Crystal  Symmetry  Case  Functional  Remark  Result  experiment
TaAu<sub>4</sub>Al  Cmmm, #65  -  r²SCAN  the magnetic order is undecided  maximum local magnetic moment 0.33 μB; net magnetization 0.00 T; absolute spin polarisation at the Fermi level 0.00 %; energy of the lowest non-ferromagnetic order relative to the ferromagnetic state -3.8 meV per magnetic atom  -
rhombohedral zinc germanate  -  -  HSE06  -  calculated smallest direct gap 4.07 eV  band gap = 4.68 eV
CuZn2AlTe4  I-42m  -  r²SCAN  -  density ρ 5.43 g/cc; decomposition energy ΔE<sub>d</sub> (compound minus competing phases) 0 meV/atom; cohesive energy per atom 2.94 eV/atom  -
Y<sub>3</sub>Cd<sub>2</sub>Ga<sub>4</sub>Ge<sub>2</sub>  P-3m1, #164  -  r²SCAN  -  magnetic moment per atom 0.0 Bohr magnetons per atom  -
raspite (lead tungstate)  -  -  r2SCAN, of the electrons alone, at long wavelengths  -  birefringence Δn 0.051; optical refractive index 2.170  refractive index = 2.27 (raspite, at 589 nm); PbWO4 (stolzite, I41/a): size of the birefringence = 0.08 (at 589 nm)
Ba<sub>3</sub>Ge<sub>4</sub>Te  Pnma, #62  Vac<sub>Te</sub> center  the study of a defect (r2SCAN+rVV10, against HSE06's band edges)  -  defect formation energy at mid-gap under the most favorable growth conditions 0.46 eV  -
La<sub>3</sub>BC<sub>2</sub>N  Cmcm, #63  -  PBEsol  -  formation energy from the elements -0.6 eV/atom  -
TiSn<sub>6</sub>O<sub>8</sub>  F-43m, #216  -  r²SCAN  -  magnetic moment per atom 0.0 Bohr magnetons per atom  -
lead metaantimonate (PbSb<sub>2</sub>O<sub>6</sub>)  P-31m, #162  -  HSE06  -  calculated band-gap energy 3.3 eV  band gap = 3.54 eV (powder, UV-vis diffuse reflectance)
LiZn<sub>6</sub>Mo<sub>16</sub>TcO<sub>56</sub>  P1, #1  (010) surface plane  r²SCAN  -  surface energy γ 0.2 J/m^2  -
NdO  Fm-3m  -  r²SCAN  -  mean atomic volume 16 A^3/atom  -
Ce<sub>3</sub>(PO<sub>4</sub>)<sub>4</sub>  P-1, #2  (010) surface plane, on: cation  r2SCAN+U  with the H2O split  cation-site H<sub>2</sub>O adsorption energy -0.86 eV; H<sub>2</sub>O adsorption energy minus NH<sub>3</sub> adsorption energy on a metal/metalloid cation -0.06 eV  -
KScOF2  P4/mmm  -  derived from HSE06, and from the study of self-trapping (r2SCAN, with the carrier's self-interaction removed), with any spin-orbit correction  -  calculated E<sub>g</sub> (incl. any SOC shift) − STH level depth 2.98 eV  -
zinc metagermanate (ZnGeO<sub>3</sub>)  P3<sub>1</sub>12, #151  -  r²SCAN  -  G 57 GPa; modulus of elasticity in tension 154 GPa  -
Cd<sub>2</sub>TiTe<sub>4</sub>  I-4, #82  -  r2SCAN+rVV10  -  formation energy from the elements -0.5 eV/atom  -
GeSi3  R-3m  (10-11) surface  r2SCAN+rVV10  -  surface energy γ 1.6 J/m^2  -
Sr<sub>5</sub>Mg<sub>24</sub>Si<sub>18</sub>  Cmmm, #65  -  LDA  -  formation energy from the elements -0.3 eV/atom  -
Ca2SeS  P63/mmc  -  r2SCAN+rVV10  -  G 39 GPa; modulus of elasticity in tension 96 GPa  -
TlTaO3  P4mm  -  r2SCAN+rVV10  -  magnetic moment per atom 0.0 Bohr magnetons per atom  -
gallium arsenide (GaAs)  Pnma, #62  (100) surface plane  r2SCAN+rVV10  -  ionization potential (IP) 5.1 eV  GaAs (F-43m): ionisation energy = 5.4 eV (single crystal, (100) face, 298 K, photoemission yield spectroscopy)
Ca<sub>2</sub>V<sub>3</sub>O<sub>8</sub>  C2/m, #12  (31-1) surface plane  r²SCAN  -  surface energy γ 0.6 J/m^2  -
Mg<sub>3</sub>Sn<sub>5</sub>O<sub>13</sub>  P-1, #2  (104) surface plane  r2SCAN+rVV10  -  surface energy γ 1.3 J/m^2  -
PrCuGeH  P-3m1, #164  -  r²SCAN  4f moments left out  magnetic moment per atom 0.0 Bohr magnetons per atom  -
Nb<sub>6</sub>AgTe  Cmcm, #63  -  r²SCAN  -  density ρ 8.27 g/cc; cohesive energy per atom 5.52 eV/atom; total DOS at the Fermi energy 0.784 per eV per atom  -